Computed values

Formula	Symmetry	Case	Functional	Remark	Theoretical E$_{g}$^dir [eV]	expt.
tetragonal lithium yttrium fluoride(0 0 1) surface	I4$_{1}$/a	5.3 Å film	hybrid DFT (HSE06)	-	8.934	bulk LiYF4 (I41/a): band gap 10.5 eV
In3AlAs4	P3m1	(11-20) surface, 4.2 Å film	HISS	-	2.755	-
tetragonal Tl$_{2}$HgGeTe$_{4}$(1 0 0) surface	I$\bar{4}$2m	12.5 Å film	HISS	-	1.409	-
CsHSe	-	(100)-oriented film, about 10 Å thick (on the ordered crystal's own axes), with Tl for the outermost Cs	hybrid DFT (HSE06)	-	2.918	-
Pb4SSe2Te	R3m	(11-20) surface, 8.7 Å film	hybrid DFT (HSE06)	-	1.834	-
ZrF4	Ccce	sheet, 3 layers	HSE06+D3	-	7.901	-
tetragonal Ag$_{2}$GaBO$_{4}$	I$\bar{4}$	-	r2SCAN+rVV10	-	1.215	-
rhombohedral ordered Cd$_{0.75}$Hg$_{0.25}$S$_{0.5}$Se$_{0.5}$	R3m	-	DFT (PBEsol)	-	0.159	-
monoclinic Sr$_{2}$PbSnO$_{6}$(0 1 0) surface	P2$_{1}$/c	5.9 Å film	HISS	-	3.337	-
orthorhombic ordered K$_{0.5}$Li$_{0.5}$CuCl$_{2}$(0 1 0) surface	I222	11.0 Å film	hybrid DFT (HSE06)	-	4.103	-
monoclinic ordered Sn$_{0.75}$Ge$_{0.25}$S$_{0.25}$Se$_{1.75}$	Cm	-	HSE06+D3	-	1.309	-
trigonal CsNaHgF$_{6}$(11$\bar{2}$0) surface	P312	8.9 Å film	DFT (PBEsol)	doubtful: the gap is so narrow that the bands may be crossed or inverted	0.128	-
RhSeI	P21/m	-	HSE06+D3	-	1.845	-
Sc2S2BrI	Pmm2	-	r2SCAN+rVV10	-	2.163	-
tetragonal vanadium mononitride(1 1 0) surface	I4$_{1}$md	6.6 Å film	hybrid DFT (HSE06)	-	0.875	-
monoclinic ordered Sc$_{0.5}$Ga$_{0.5}$N(0 1 0) surface	Cm	6.7 Å film	HISS	-	3.249	-
monoclinic InSbS$_{2}$Se	P2$_{1}$/m	-	PBEsol+D3	-	1.303	-
monoclinic Fr$_{2}$Zn$_{2}$Te$_{3}$(0 1 0) surface	C2/m	4.5 Å film	HSE12s	doubtful: the cells may differ in a second way, such as a distortion that only some of them made, so their differences needn't come from the stated change	2.721	-
trigonal ordered Hg$_{0.25}$Zn$_{0.75}$Se(11$\bar{2}$0) surface	P3m1	6.1 Å film	optB88-vdW	-	1.984	-
monoclinic Ba$_{2}$Nb$_{2}$O$_{7}$(1 1 0) surface	C2/m	18.6 Å film	DFT (r2SCAN)	-	4.622	-
trigonal KLiPdCl$_{6}$(11$\bar{2}$0) surface	P312	9.4 Å film	DFT (PBEsol)	-	0.485	-
Mg2Cd3S5	I-4m2	(100) surface, 6.1 Å film	hybrid DFT (HSE06)	-	3.067	-
orthorhombic Ga$_{2}$AlN$_{2}$P(1 0 0) surface	Imm2	8.5 Å film	hybrid DFT (HSE06)	-	2.678	-
AcGaF6	R-3m	(11-20) surface, 3.6 Å film	HISS	-	8.975	-
monoclinic Hf$_{3}$Pt$_{2}$Se$_{10}$	C2/m	two-dimensional (2D) nanosheet, 2 layers	r2SCAN+D3(BJ)	-	1.030	-
alpha-V2O5	Pmmn	(100) surface, 7.1 Å film	hybrid DFT (HSE06)	-	4.018	bulk V2O5 (Pmmn): smallest direct gap 2.3 eV (powder, diffuse reflectance)
orthorhombic ordered Sn$_{0.25}$Si$_{0.75}$	Pmmn	-	MS-B86bl	-	0.720	-
hexagonal FrZnBi(11$\bar{2}$0) surface	P$\bar{6}$m2	4.7 Å film	DFT (PBEsol)	-	1.012	-
K2GeF6	Fm-3m	-	DFT-LDA	-	6.149	-
monoclinic TiSn$_{4}$S$_{5}$Se$_{5}$	Cm	two-dimensional (2D) nanosheet, 2 layers	rVV10	-	0.411	-
monoclinic aluminium oxide(0 1 0) surface	C2/c	11.5 Å film	hybrid DFT (HSE06)	-	5.326	bulk Al2O3 (sapphire, R-3c): band gap 9.0 eV
tetragonal Cs$_{2}$PbCl$_{2}$At$_{2}$(1 0 0) surface	I4/mmm	8.5 Å film	DFT (r2SCAN)	-	2.575	-